DFT results

Q: What does DFT-LDA give for orthorhombic InS (-2.25% equibiaxial strain in (001)) (remark: doubtful: it includes the strain energy of another functional's geometry)?
A: The strain energy is 0.743 meV per atom.

Q: What does WC give for β-PtTi?
A: The average volume per atom is 15.5 Å^3/atom.
When it is measured, the volume is 16.26 Å³/atom (diffraction).

Task: estimate the PET-OMat-S (machine-learned potential) result for GeLi$_2$MoO$_6$ (space group R-3) (remark: without LO-TO splitting).
Answer: highest optical phonon frequency at Γ 822 1/cm

Task: estimate the hybrid DFT (HSE06) result for a two-dimensional structure of S$_2$Ti.
Answer: electron affinity χ 5.45 eV

Q: What does DFT (PBEsol) give for CaO$_6$Sn$_2$Sr (space group Amm2) (remark: without LO-TO splitting)?
A: The highest optical phonon frequency at Γ is 767 1/cm.

Q: What does DFT (PBE) give for CTa (space group P-62m)?
A: The calculated density is 13.08 g/cc, the mean distance to the closest neighbouring atom is 2.170 Å, the cell parameter a is 5.308 Å, the cell parameter along the c axis is 3.012 Å and the mean C-site bond distance (CN = 5) is 2.195 Å.
Experiment gives CTa (cubic, Fm-3m) a density of 14.5 g/cm³ (293 K).

Task: estimate the DFT-LDA result for C54 Si$_2$Ti (uniaxial strain ε = -3% along [001]).
Answer: D(E) averaged from about 0.2 eV below to about 0.2 eV above E$_F$ 0.325 states/eV per atom, strain energy 16.99 meV per atom and uniaxial stress (tension positive) -13.86 GPa

Task: estimate the rev-vdW-DF2 result for O$_4$TaY (space group I-4m2) (+2.4% equibiaxial strain in (001)).
Answer: theoretical E$_{gap}$ 2.35 eV
In experiments on unstrained O4TaY (phase not stated), the optical gap is 5.2 eV (luminescence excitation spectrum).

Task: estimate the DFT-LDA result for AlClLiP (space group R3m).
Answer: E$_f$ -0.34 eV per atom

Task: estimate the DFT (PBE) result for I$_2$Li$_4$Se$_2$Sr (space group P4/mmm).
Answer: direction-averaged hole mass m$_h$ (harmonic mean) 0.690 mₑ

Q: What does DFT (r2SCAN) give for GeCr3MnO7 (space group P63)?
A: The max. atomic spin moment m$_s$ is 4.260 Bohr magnetons.

Task: estimate the GFN1-xTB (tight binding) result for CoNb$_3$S$_6$ (space group P6$_3$22).
Answer: average volume per atom 15.3 Å^3/atom

Q: What does DFT (PBEsol) give for Ga$_7$Te$_{10}$ (space group R32) (+2.4% strain along [1-100], no Poisson relaxation)?
A: The theoretical E$_{gap}$ is 0.83 eV.

Task: estimate the DFT (PBE) result for a sheet of PbO (+0.75% biaxial strain in its plane).
Answer: electron affinity χ 2.07 eV

Q: What does DFT (PBE) give for Ag$_2$NiSn (space group Pm) (+2.4% equibiaxial strain in (001))?
A: The D(E) averaged from about 0.2 eV below to about 0.2 eV above E$_F$ is 0.402 states/eV per atom, the strain energy is 6.329 meV per atom and the direction-averaged in-plane stress σ$_{ip}$ (positive for tension) is 2.301 GPa.

Task: estimate the DFT (PBE) result for HfO$_4$Si (space group Cmc2$_1$) (remark: doubtful: it includes the strain energy of another functional's geometry).
Answer: E$_f$ -3.15 eV per atom
As measured, HfO4Si (I41/amd) has a formation enthalpy of -2050 kJ/mol (powder, 298 K, drop solution calorimetry).

Q: What does DFT (PBEsol) give for FeNi$_6$Pt (space group P4/mmm)?
A: The net spin moment is 0.83 Bohr magnetons per atom.

Task: estimate the DFT (PBE) result for Fe$_3$Li$_3$NbO$_8$ (space group R-3m) (uniaxial strain ε = -1.5% along [0001]).
Answer: cell parameter a 6.042 Å, cell parameter along the c axis 14.69 Å, calculated density 4.391 g/cc, mean distance to the closest neighbouring atom 2.051 Å, minimum first-shell distance around Nb 1.994 Å and longest Nb–neighbour distance in the first coordination sphere 1.994 Å

Q: What does DFT (PBEsol) give for Hf4AgCu (space group C2/m) (-3% uniaxial strain along [001], other dimensions held)?
A: The mean distance to the closest neighbouring atom is 2.840 Å, the minimum first-shell distance around Cu is 2.822 Å and the longest Cu–neighbour distance in the first coordination sphere is 3.163 Å.

Task: estimate the DFT (r2SCAN) result for GeHfSi$_7$Ti$_7$ (space group Pm).
Answer: cell parameter a 6.588 Å, lattice constant b 3.663 Å, cell parameter along the c axis 10.08 Å, calculated density 5.344 g/cc, mean distance to the closest neighbouring atom 2.498 Å and ∠(a, c) of the conventional cell 90.31 °

Task: estimate the SevenNet-l3i5+D3(BJ) (machine-learned potential) result for AlGaO$_6$Y$_2$ (space group Cm) (remark: without LO-TO splitting).
Answer: highest optical phonon frequency at Γ 750 1/cm

Task: estimate the PW91 result for AlIn$_2$N$_3$ (space group Cmc2$_1$).
Answer: theoretical E$_{gap}$ 0.89 eV

Q: What does DFT (PBE) give for beta-Ge$_3$N$_4$ (+3% equibiaxial strain in (0001))?
A: The m$_e$* is 0.21 mₑ.

Q: What does vdW-DF-cx give for PbSe (space group P6$_3$/mmc)?
A: The D(E) averaged from about 0.2 eV below to about 0.2 eV above E$_F$ is 0.027 states/eV per atom, the polycrystalline shear modulus in the Voigt-Reuss-Hill approximation is 24.34 GPa, the E$_{VRH}$ is 63.04 GPa, the relative energy (rocksalt phase = 0) is 56.12 meV per atom, the Poisson's ratio (Hill) is 0.295 and the isotropic aggregate V$_P$ is 3.234 km s⁻¹.
Measurements on PbSe (Fm-3m) find a Young's modulus of 64.8 GPa, a Poisson's ratio of 0.29 (300 K, ultrasonic pulse-echo) and a longitudinal speed of sound of 3200 m/s (300 K, ultrasonic pulse-echo). Measurements on PbSe (rock salt, Fm-3m) find a shear modulus of 25.3 GPa (ultrasonic sound velocity).